Simulation summary

formula, symmetry, system, method, resistivity at 300 K [μΩ cm], experiment
trigonal ZrHf₂C₂N, P3m1, -, DFT (PBEsol), 10.8, -
trigonal Al₂Ru₃Cu, P3̄m1, on the lattice of NbRu3Al2, DFT (PBEsol), 40.7, -
tetragonal dinickel silicide (Ni₂Si), I4/mmm, -, DFT (r2SCAN), 5.3, "Ni2Si (orthorhombic, Pnma): resistivity 25 μΩ cm (approximate)"
B1 scandium monoarsenide, -, -2% biaxial strain in the (001) plane, DFT (PBEsol), 12.6, "unstrained ScAs (Fm-3m): resistivity 219 μΩ cm (powder, 300 K, four-lead)"